DFT (PBE) predicts that the (001) facet of Hg₃O₂Cl₂ in P2₁/c (6.4 Å thick) (remark: doubtful: the cells may differ in a second way, such as a distortion that only some of them made, so their differences needn't come from the stated change) has a surface energy of 0.01 J m⁻².

Experiment gives HGaO2 (α, orthorhombic, Pnma) an optical gap of 5.27 eV (direct allowed, sol-gel film on quartz annealed at 300 C, UV-VIS absorption). HSE06@PBE gives alpha-HGaO₂ a calculated VBM–CBM gap of 5.41 eV.

r2SCAN+D3(BJ)-ATM predicts that the (001) facet of PtHfSi in Pnma (11.2 Å thick) has a calculated VBM–CBM gap of 0.00 eV.

RPBE gives ordered W₀.₅Mo₀.₅ in Cmmm a calculated VBM–CBM gap of 0.00 eV.

DFT (PBE) predicts that the (110) surface of ZrSiO4 in I41/amd (9.4 Å film) has a surface energy of 1.10 J m⁻².

DFT (PBE) predicts that W substituting for Ta in TaNb2N3 in Amm2 (20% W) has a cell parameter a of 2.882 Å, a lattice parameter b of 2.953 Å, a c of 15.35 Å, an average bond length at the dopant site (6 nearest neighbors) of 2.206 Å and a relative change in volume per atom of -0.483 %.

Experimentally, Tl3AsS3 (R3m) has a = 9.571, c = 6.989 Å (single crystal, single-crystal diffraction) and a density of 7.04 g/cm³ (ellisite, X-ray density, X-ray diffraction). DFT (PBE) predicts that ellisite (Tl3AsS3) in R3m has a cell parameter a of 9.859 Å, a c of 7.294 Å, a ρ_calc of 6.363 g/cc, a mean nearest-neighbour distance of 2.616 Å and a mean nearest-neighbour distance of S of 2.283 Å.

As measured, Ta (Im-3m) has a mean surface energy of 2.5 J/m² (at the melting point). MACE-MPA-0 (machine-learned potential) gives the (111) facet of Ta in Im3̄m (9.6 Å thick) a surface energy of 2.65 J m⁻².

DFT (PBE) gives the (101̄0) facet of LiMgP in P6̄2m (5.7 Å thick) an electron affinity χ of 3.54 eV.

DFT (PBEsol) gives the (100) surface of cotunnite (PbCl2) in Pnma (11.3 Å film) a valence band maximum below the vacuum level of 5.79 eV.

PBE+D3(BJ) predicts that the (112̄0) facet of AlGa₂As₃ in P3m1 (6.0 Å thick) has a valence band maximum below the vacuum level of 5.10 eV.

PET-OMat-S+D3(BJ) (machine-learned potential) gives HfGe₂N₄ in Fd3̄m a formation enthalpy of -0.52 eV per atom.

DFT-LDA predicts that VB in Fm-3m has a density of states within about 0.2 eV of the Fermi energy of 0.281 states/eV per atom and a mean Fermi speed of 4.291 10⁵ m/s.

Experimentally, BaNaP (P-62m) has a volume of 28.37 Å³/atom (diffraction). r2SCAN+SOC predicts that BaNaP in P6̄2m has a cell volume per atom of 28.5 Å³/atom.

DFT-LDA gives HfZrAs4 in Pmn21 a density of states within about 0.4 eV of the Fermi energy of 0.171 states/eV per atom.

r2SCAN meta-GGA gives the Li_Au defect in CdAu₂Ca in Fm3̄m (site fraction 1/16) a cell parameter a of 6.975 Å, an average bond length at the dopant site (8 nearest neighbors) of 3.077 Å and a relative change in volume per atom of 0.325 %.

r2SCAN meta-GGA predicts that the (100) facet of Ag₂GeO₃ in Pmmn (4.6 Å thick) (remark: doubtful) has a work function of 5.29 eV.

BLYP gives the (001) facet of monoclinic Ni₃Se₄ (5.3 Å thick) a density of states within about 0.2 eV of the Fermi energy of 0.819 states/eV per atom.

As measured, GeSe (Pnma) has a volume of 22.57 Å³/atom (diffraction). rev-vdW-DF2 gives orthorhombic GeSe a cell volume per atom of 23.4 Å³/atom.

SevenNet-l3i5 (machine-learned potential) predicts that TiPbO₃ in Amm2 has a highest Gamma-point phonon wavenumber of the calculated cell of 763.1 cm⁻¹.

PET-MAD-S 1.6 (machine-learned potential) gives the (010) facet of WTa in Cmmm (13.9 Å thick) a surface energy of 2.91 J m⁻².

DFT (PBE) gives the (100) facet of polar orthorhombic ZrO₂ (5.3 Å thick) a mean nearest-neighbour distance of 2.019 Å, a vertical distance between the film's topmost and bottommost nuclei of 4.550 Å and a minimum distance between any two atoms of 2.014 Å.

r2SCAN+SOC gives the Pt_Ni defect in L10 CuNi (12.5% Pt-doped) (remark: doubtful: the average over energy may be far from the value at the Fermi level itself, and can even change the other way) a density of states within about 0.4 eV of the Fermi energy of 0.985 states/eV per atom.

vdW-DF-C09 predicts that a nanosheet of SnTaSe₄ in P2/m (1-layer slab) has a work function of 5.48 eV.

PBE+D3(BJ) gives a nanosheet of beta-GaS (3 ML) a mean nearest-neighbour distance of 2.343 Å, a z_max − z_min of the atomic positions of 19.97 Å and a mean interlayer d-spacing of 7.668 Å.

Experimentally, SiO2 (amorphous) has an electron affinity of 0.9 eV (300 K, approximate). HSE06@PBE gives the (001) facet of moganite (SiO₂) (3.4 Å thick) an electron affinity χ of 2.99 eV.

DFT (PBE) gives the Ga_Si defect in A15 Cr₃Si (25% Ga-doped) a cell parameter a of 4.533 Å, an average bond length at the dopant site (12 nearest neighbors) of 2.560 Å and a relative change in volume per atom of 1.340 %.

DFT-LDA gives the (112̄0) facet of ordered Zr₀.₅Ti₀.₅N in P6̄m2 (6.1 Å thick) a density of states within about 0.2 eV of the Fermi energy of 0.540 states/eV per atom.

DFT (PBEsol) gives MnBe₂ in P6₃/mmc a density of states within about 0.4 eV of the Fermi energy of 0.629 states/eV per atom.

r2SCAN meta-GGA predicts that the (110) surface of Rb2SiF6 in Fm-3m (12.2 Å film) has a mean nearest-neighbour distance of 1.968 Å, a vertical distance between the film's topmost and bottommost nuclei of 11.15 Å and a minimum distance between any two atoms of 1.681 Å.

r2SCAN meta-GGA predicts that the (010) facet of TiAs₂ in Pnnm (16.4 Å thick) has a density of states within about 0.2 eV of the Fermi energy of 0.470 states/eV per atom.

HSE06@PBE gives Sn3GeF8 in C2 a calculated VBM–CBM gap of 4.20 eV.